DFT results

Ba5Nb4O15 (space group P-3m1); BEEF-vdW; computed bandgap: 2.80 eV [expt.: band gap 3.85 eV (layered perovskite)]
ScAlO<sub>3</sub> perovskite (space group #62); r²SCANh; atomic volume: 9.2 Å³/atom [expt.: volume 9.30 Å³/atom (diffraction)]
Na2SrGeS4 (space group R3c); r²SCAN0; atomic volume: 23.2 Å³/atom [expt.: volume 23.15 Å³/atom (296 K, diffraction)]
spinel CdSc<sub>2</sub>S<sub>4</sub>; HSEsol; computed bandgap: 1.83 eV [expt.: optical gap 2.3 eV (spinel, optical absorption)]
orthorhombic cesium zinc tin selenide (Cs<sub>2</sub>ZnSn<sub>3</sub>Se<sub>8</sub>) (space group #19); r²SCAN+rVV10; formation energy: -0.80 eV/atom
orthorhombic sodium tungsten oxide (Na<sub>2</sub>W<sub>2</sub>O<sub>7</sub>) (space group #64); HSEsol; computed bandgap: 5.55 eV
AlB2-type VB<sub>2</sub> (space group #191); PBE+D3; atomic volume: 7.6 Å³/atom [expt.: volume 7.93 Å³/atom (295 K, diffraction)]
orthorhombic NiSO<sub>4</sub> (space group #63); DFT-PBE; lattice constant a: 5.199 angstrom; unit-cell edge length b: 7.970 angstrom; length of lattice vector c: 6.437 angstrom [expt.: a = 5.155, b = 7.842, c = 6.338 Å (diffraction, on the paper's own axes)]
cubic Cs<sub>2</sub>TeI<sub>6</sub> (space group #225); HSE06+D3; atomic volume: 42.1 Å³/atom
orthorhombic K<sub>3</sub>SbS<sub>4</sub>; r²SCAN+D4; lattice constant a: 10.642 angstrom; unit-cell edge length b: 11.292 angstrom; length of lattice vector c: 7.672 angstrom [expt.: a = 10.731, b = 11.279, c = 7.709 Å (powder, 295 K, synchrotron X-ray diffraction, on the paper's own axes)]
Ru$_{2}$USi$_{2}$ (space group I4/mmm); rVV10; U spin magnetic moment m<sub>s</sub>: 1.93 Bohr magnetons [expt.: ordered moment 0.03 μB (CeCu2Si2 type, for U)]
orthorhombic Pd(IO<sub>3</sub>)<sub>2</sub> (space group #61); revPBE+D3; lattice constant a: 5.812 angstrom; unit-cell edge length b: 6.037 angstrom; length of lattice vector c: 15.217 angstrom [expt.: a = 5.839, b = 6.037, c = 15.071 Å (293 K, diffraction, on the paper's own axes)]